At the r2SCAN meta-GGA level, Cd$_3$In$_2$GeO$_8$ (Cm, #8) shows an average electron effective mass of 0.19 m₀.
According to DFT-LDA, tetragonal ZrO$_2$ (uniaxial strain ε = +2% along [110]) has a calculated band gap of 3.77 eV. In the lab, unstrained ZrO2 (tetragonal, P42/nmc) shows a band gap of 5.8 eV.
At the r2SCAN meta-GGA level, TiSn$_2$ (I4/mcm, #140) shows an electronic DOS in a window of about ±0.2 eV centered on the Fermi energy of 0.480 states/eV per atom.
According to WC+SOC, hexagonal WC (P$\bar{6}$m2, #187) has an electronic DOS in a window of about ±0.2 eV centered on the Fermi energy of 0.157 states/eV per atom and an average band velocity magnitude at E$_F$ of 4.821 10⁵ m/s.
According to DFT (PBEsol), NbCoSn (F$\bar{4}$3m, #216) has a cell length a of 5.891 Å, a crystal density of 8.790 g/cc, an average nearest-neighbor distance ⟨d$_{NN}$⟩ of 2.551 Å, a minimum first-shell coordination distance d$_{min}$ of Co of 2.551 Å and a first-shell Co bond distance (max.) of 2.551 Å. Measurements on it find a = 5.953 Å (polycrystal, X-ray powder diffraction) and a density of 8.54 g/cm³ (MgAgAs type, X-ray density).
At the r2SCAN meta-GGA level, GeSi$_3$O$_8$ (Fmm2, #42) (at p = 6 GPa) shows a cell length a of 5.286 Å, a b of 12.51 Å, a length of lattice vector c of 12.72 Å, a crystal density of 2.251 g/cc, an average nearest-neighbor distance ⟨d$_{NN}$⟩ of 1.593 Å and a minimum first-shell coordination distance d$_{min}$ of Si of 1.574 Å.
According to DFT (PBEsol), Cd2MnTe3 (Cm) (+3% uniaxial strain along [010]) has a net magnetic moment μ of 0.00 μB/atom.
According to MACE-MPA-0 (machine-learned potential), IrCo$_2$ (I4/mcm, #140) (remark: without LO-TO splitting) has a highest-frequency Γ mode without LO–TO splitting of 243 1/cm.
At the DFT (PBE) level, CuAu-ordered AlGaAs2 (P-4m2) shows a lowest q = 0 optical phonon frequency ν$_{opt}$ (minus sign if imaginary) of 87.24 1/cm.
According to DFT (PBE), rock-salt SiC (Fm-3m) has an electronic DOS in a window of about ±0.2 eV centered on the Fermi energy of 0.153 states/eV per atom, an average band velocity magnitude at E$_F$ of 4.992 10⁵ m/s and a total-energy difference E − E_R3m of 743.3 meV/atom.
According to PBE+D3(BJ), WPCl (P$\bar{6}$m2, #187) has a crystal density of 8.204 g/cc, an average nearest-neighbor distance ⟨d$_{NN}$⟩ of 2.503 Å, a cell length a of 3.009 Å, a length of lattice vector c of 12.92 Å and a mean distance d$_{avg}$ of the 3 nearest atoms from the Cl site of 2.523 Å.
At the rev-vdW-DF2 level, TiWN$_2$ (P$\bar{6}$m2, #187) (+2% biaxial strain parallel to (0001), zero out-of-plane strain) shows an average band velocity magnitude at E$_F$ of 2.555 10⁵ m/s.
According to r2SCAN meta-GGA, Sc$_5$In$_2$N$_7$ (C2/m, #12) (remark: doubtful) has an orientationally averaged effective hole mass (harmonic average) of 0.655 m₀.
According to DFT (PBEsol), an isolated sheet of InSb$_3$Se$_3$Te$_3$ (using the BiSb$_3$Se$_3$Te$_3$ cell parameters) (remark: doubtful) has an E$_{vac}$ − E$_{CBM}$ of 4.92 eV.
According to DFT (PBEsol), SnGe$_2$Si$_3$N$_8$ (C2/m, #12) (uniaxial strain ε = +1.2% along [100]) (remark: doubtful) has a relative permittivity ε$_r$ (electronic contribution, averaged over directions) of 6.320.
According to PET-OMat-S (machine-learned potential), Zn$_2$BVO$_6$ (R3, #146) has a cell volume per atom of 10.0 A^3/atom.
At the DFT-LDA level, an isolated sheet of GeSb$_2$Te$_4$ (uniaxially strained by +2% along a shortest lattice vector) (remark: doubtful) shows an E$_{vac}$ − E$_{CBM}$ of 4.70 eV.
At the HSE03 level, diamond cubic Si (Fd$\bar{3}$m, #227) shows a calculated band gap of 1.00 eV. In the lab, it shows a band gap of 1.12 eV (adamantine, 300 K).
At the HSE06+D3(BJ) level, Mg$_4$As$_2$O$_9$ (P$\bar{3}$c1, #165) (-2.4% (0001) biaxial strain) shows a calculated E$_g$^dir of 5.194 eV.
At the DFT (PBE) level, SnGe2SiO8 (Pmmm) shows a cell length a of 2.937 Å, a b of 6.413 Å, a length of lattice vector c of 6.422 Å, a crystal density of 5.765 g/cc and an average nearest-neighbor distance ⟨d$_{NN}$⟩ of 1.889 Å.
At the GW (G0W0 from PBE) level, Mg2ZnO3 (P-3m1) shows a calculated E$_g$^dir of 4.954 eV.
According to DFT (PBE), Hg$_3$S$_2$Te (I$\bar{4}$m2, #119) has a crystal density of 7.323 g/cc, an average nearest-neighbor distance ⟨d$_{NN}$⟩ of 2.658 Å, a cell length a of 4.409 Å, a length of lattice vector c of 18.51 Å and a mean distance d$_{avg}$ of the 4 nearest atoms from the Hg site of 2.694 Å.
According to MACE-MPA-0 (machine-learned potential), ZrTi$_2$N$_2$O (I4mm, #107) (+1% (100) biaxial strain) has an E(ε) − E(0) of 2.307 meV/atom and an average in-plane stress (tensile positive) of 3.408 GPa.
According to GFN1-xTB (tight binding), HfZr$_3$Se$_8$ (P$\bar{3}$m1, #164) (+0.8% (0001) biaxial strain) (remark: doubtful: it relaxed to a cell whose proportions differ from the given one's by over 8%; without LO-TO splitting) has a highest-frequency Γ mode without LO–TO splitting of 213 1/cm.